crystal  symmetry  case  observed  functional  volume [Å³/atom]
monoclinic Ca$_6$S$_5$  #12  -  -  PBEsol  24.2
tetragonal PdNi$_2$Al$_3$  #123  -  -  r2SCAN+rVV10  12.5
tetragonal Pt$_4$NiHg  #123  -  -  HSE06  15.3
Ta4NiCo  I422  -  -  PET-OMat-S (machine-learned potential)  15.6
tetragonal Ta$_2$Co  #140  -2% biaxial strain in the (110) plane  unstrained Ta2Co (I4/mcm): volume = 15.49 Å³/atom (diffraction)  PET-OMAD-S (machine-learned potential)  14.8
tetragonal Ba$_2$YAgO$_4$  #123  -  -  HSE06  20.1
cubic KNa$_2$P  #225  -  -  rSCAN  23.1
YCuSnSe2S  Cc  -1.2% biaxial strain in the (100) plane  -  r²SCAN  23.5
cubic CaF$_2$  -  started as Immm  volume = 13.59 Å³/atom (diffraction)  MS-PBEl  14.2
hexagonal NaO  #189  -  volume = 12.48 Å³/atom (diffraction)  PET-OMAD-S (machine-learned potential)  12.4
rhombohedral SrCu$_4$P$_2$  #166  -  -  r²SCAN  15.6
tetragonal ZrPt$_5$Sb  #123  -  -  mBEEF  17.1
monoclinic MoAl  #8  -  -  MACE-MPA-0 (machine-learned potential)  15.1
cubic Mn$_2$CoGa  #216  +3.6% biaxial strain in the (001) plane  -  mBEEF  12.9
half-Heusler VCoSb  -  at 2.5 GPa  -  LDA  15.2
Cs2CaMnBr6  P-3m1  -  -  PBEsol  34.0
orthorhombic ordered CdSe$_{0.6}$Te$_{0.4}$  #44  -0.8% biaxial strain in the (010) plane  -  PBEsol  30.2
rhombohedral CsIrTe$_2$  #166  -  -  PBEsol  29.9
trigonal Sc$_2$CH$_2$  #164  -  -  PET-OMat-S (machine-learned potential)  10.8
hexagonal BaZn$_5$  #191  -  -  r²SCAN  20.8
trigonal Ga$_2$Al$_2$N$_3$P  #156  -  -  PBEsol  12.8
monoclinic Tl$_4$Pt$_2$S$_2$TeSe  #8  -  -  HSE06  27.1
BeZn3SeTe3  R3m  -  -  PET-MAD-S 1.6+D3(BJ) (machine-learned potential)  25.3
monoclinic Sc$_6$NiRu$_2$Ir$_3$  #12  +3% uniaxial strain along [010]  -  vdW-DF2  17.8
rhombohedral MgRh$_5$  #155  at 6 GPa  -  PET-OMAD-S (machine-learned potential)  13.4
cubic YMgLaAg  #216  -  -  r2SCAN+rVV10  27.3
ZrTiSnSe6  P3m1  +1% uniaxial strain along [0001]  -  r2SCAN+D3(BJ)  24.8
HfFeIrGa  F-43m  -  -  PBEsol  14.3
2H delafossite YCuO$_2$  -  -  -  PET-OMAD-S (machine-learned potential)  15.0
tetragonal Na$_2$HgSe$_2$  #139  -0.8% biaxial strain in the (001) plane  -  PBEsol  28.7
trigonal Al$_2$C  #164  -  -  rVV10  12.5
tetragonal Y$_2$AuO$_2$  #139  -  -  r2SCAN+rVV10  17.6